Crystal & Symmetry & System & Method & Calculated bandgap [eV] & lab value \\
\hline
BaCaYTaO$_{6}$ & F$\bar{4}$3m, No. 216 & - & PBEsol & 3.30 & - \\
Cr3Si-type Nb$_{3}$Sb & - & under biaxial strain of +2% in the (111) plane, other dimensions fixed & r²SCAN & 0.00 & unstrained Nb3Sb (Pm-3n): band gap = 0 eV (a metal, no gap) \\